Compound; Space group; Case; experiment; Theory; Remark; Result
TiAuCu2; P4/mmm; -; -; rVV10; -; net magnetic moment 0.13 μB per atom
In3Al3PAs5; P3m1; neutral In vacancy (site 1 of 3), 36-atom cell; -; PBE; doubtful: the moment doesn't fit the electron count, so bands are partly filled on this k-mesh; "computed widest gap near the Fermi level 0.243 eV; computed gap between filled and empty levels 0.000 eV"
Co3Ir; Pm-3m; -; -; r2SCAN; doubtful; "shear modulus (Hill average) 106.6 GPa; Young's modulus (Hill average) 276.6 GPa; energy of mixing from Ir and Co in the Fm-3m structure 15.45 meV/atom; Poisson's ratio (Hill average) 0.297; longitudinal speed of sound in a polycrystal 5.392 km/s; transverse speed of sound in a polycrystal 2.898 km/s"
Sn₂GeSi₇C₂; Cm, No. 8; -; -; PET-OMat-S (machine-learned potential); -; volume 18.8 Å³ per atom
Ag; C2/m; (100) surface, 5.9 Å film; -; SCC-DFTB (tight binding); -; density of states within about 0.2 eV of the Fermi level 0.363 states/eV per atom
CoCu; C2/m, No. 12; -; -; MEAM (force field); -; bulk modulus 172 GPa
SnTe2; I41/amd; neutral Te vacancy, 24-atom cell, Sn-rich; -; PBEsol; -; formation energy 0.22 eV
IGZO; R3m, No. 160; neutral gallium vacancy defect (Vac_{Ga}), periodic cell with 28 atoms; -; WC; -; "net spin moment of the cell 3 μB; largest spin moment on one atom 0.540 μB"
C49-titanium disilicide; -; (001)-oriented surface, 3.6-Å-thick slab; -; PBE; -; density of states within about 0.2 eV of the Fermi level 0.751 states/eV per atom
CdZnSeTe; R3m, No. 160; (112̄0)-oriented surface, 10.9-Å-thick slab; -; PET-OMAD-S (machine-learned potential); -; surface energy 0.32 J/m²
TaWSe2Te2; P3m1; Bi substituting for Se (next to 3 Ta), under +2% of biaxial strain in the (0001) plane, 1 in 8; -; r2SCAN+rVV10; -; density of states within about 0.4 eV of the Fermi level 0.371 states/eV per atom
fcc scandium; -; (111)-oriented surface, 8.1-Å-thick slab; -; r2SCAN; -; density of states within about 0.2 eV of the Fermi level 2.092 states/eV per atom
MnFeGe₂; P2₁, No. 4; -; -; SevenNet-l3i5 (machine-learned potential); -; bulk modulus 154 GPa
InSbSe3; R3m; -; InSbSe3 (Pnma): band gap = 0.92 eV (optical measurement); PBE+D4; -; computed smallest direct gap 0.518 eV
AlGaAsSb; Pm; -; -; PET-OMat-S (machine-learned potential); -; bulk modulus 53 GPa
Hf₂Zr₂CN₃; P3̄m1, No. 164; -; -; MACE-MPA-0 (machine-learned potential); -; lowest optical phonon at the zone centre (negative if imaginary) 92.31 cm⁻¹
β-Ge3N4; P63/m; -; -; PBEsol; -; computed smallest direct gap 1.832 eV
H₄MgCdO₄; C2/m, No. 12; -; -; LDA; -; hole mass (harmonic mean over directions) 1.154 m_e
Li8SnO6; R-3; -; -; r2SCANh; -; "computed widest gap near the Fermi level 5.665 eV; computed gap between filled and empty levels 5.665 eV"
RuPd; P4/mmm, No. 123; -; -; LAK; -; "resistivity times mean free path, ρλ (along c) 4.215 10⁻¹⁶ Ω m²; energy of mixing from Pd and Ru in the Fm-3m structure 270.3 meV/atom"
Ti₂WGe₆; C222, No. 21; -; -; PET-MAD-S 1.6 (machine-learned potential); -; "shear modulus (Hill average) 95.10 GPa; Young's modulus (Hill average) 228.5 GPa"
CsRbCl₂; P4/mmm, No. 123; -; -; r2SCAN; -; computed smallest direct gap 5.485 eV
HfTaPtSe₆; Cm, No. 8; -; -; PBE+D3(BJ); -; formation energy -0.75 eV per atom
alpha-cesium chloride; -; neutral oxygen interstitial defect (Oᵢ), periodic cell with 32 atoms; -; PBEsol; -; largest shift of a host atom 0.490 Å